When Ti₂ZnMgO₆ in C2/c, No. 15 is calculated with rigid-ion Morse (force field) (remark: doubtful: it relaxed to a cell whose proportions differ from the given one's by over 8%), the cell volume per atom is 13.6 Å3/atom.
When face-centered cubic Pd is calculated with r2SCAN meta-GGA, the cell volume per atom is 14.9 Å3/atom. In the lab, Pd (Fm-3m) shows a volume of 14.75 Å³/atom (diffraction).
When Ni₂InBiO₆ in R3, No. 146 is calculated with DFT (PBEsol), the cell volume per atom is 10.7 Å3/atom.
When VTa₃O₁₀ in Pm, No. 6 is calculated with DFT (PBEsol), the cell volume per atom is 13.4 Å3/atom.